HfNb3N4 in P-6m2 / PET-MAD-S 1.6 (machine-learned potential) (remark: without LO-TO splitting) / highest Γ-point phonon frequency 680 1/cm
B1 NaF / PBEsol (remark: without LO-TO splitting) / highest Γ-point phonon frequency 243 1/cm; vs experiment: highest zone-centre phonon 250.5 cm⁻¹
Hf2TiCN2 in P3m1 / PET-OMat-S (machine-learned potential) (remark: without LO-TO splitting) / highest Γ-point phonon frequency 616 1/cm
MgCdSe2 in P-4m2 / PBEsol (remark: without LO-TO splitting) / highest Γ-point phonon frequency 280 1/cm
defect chalcopyrite Ga2CdSe4 in No. 82 / PBEsol (remark: without LO-TO splitting) / highest Γ-point phonon frequency 253 1/cm; vs experiment: highest zone-centre phonon 257 cm⁻¹ (single crystal, room-temperature Raman)
GaIn2PSb2 in No. 119 / PET-OMAD-S (machine-learned potential) (remark: without LO-TO splitting) / highest Γ-point phonon frequency 284 1/cm
NaAs3 in No. 166 / LDA (remark: without LO-TO splitting) / highest Γ-point phonon frequency 326 1/cm
AuAg2Sn in P-3m1 / PBEsol (remark: without LO-TO splitting) / highest Γ-point phonon frequency 163 1/cm
Al4AsP3 in P-4m2 / PET-MAD-S 1.6 (machine-learned potential) (remark: without LO-TO splitting) / highest Γ-point phonon frequency 470 1/cm
B2 ScRu in Pm-3m / PET-OMAD-S (machine-learned potential) (remark: without LO-TO splitting) / highest Γ-point phonon frequency 215 1/cm
hexagonal diamond Si in P63/mmc, +0.75% shear strain between [1-100] and [11-20] / PET-MAD-S 1.6 (machine-learned potential) (remark: without LO-TO splitting) / highest Γ-point phonon frequency 508 1/cm; vs experiment: unstrained Si (4-layer polytype, P63/mmc): highest zone-centre phonon 516 cm⁻¹ (powder, Raman at room temperature)
ordered Ga0.5In0.5N in No. 160 / PBEsol (remark: without LO-TO splitting) / highest Γ-point phonon frequency 649 1/cm
rock-salt NbC, +1.6% biaxial strain in the (111) plane / PET-OMat-S (machine-learned potential) (remark: without LO-TO splitting) / highest Γ-point phonon frequency 469 1/cm; vs experiment: unstrained NbC (Fm-3m): zone-centre TO phonon 17 THz (zone-centre optical mode, TO and LO not distinguished)
AuBaAs in No. 194 / PBEsol (remark: without LO-TO splitting) / highest Γ-point phonon frequency 152 1/cm
AlCu2Nb in No. 225 / PET-OMAD-S (machine-learned potential) (remark: without LO-TO splitting) / highest Γ-point phonon frequency 258 1/cm
K2CsP in No. 225 / PET-MAD-S 1.6+D3(BJ) (machine-learned potential) (remark: without LO-TO splitting) / highest Γ-point phonon frequency 138 1/cm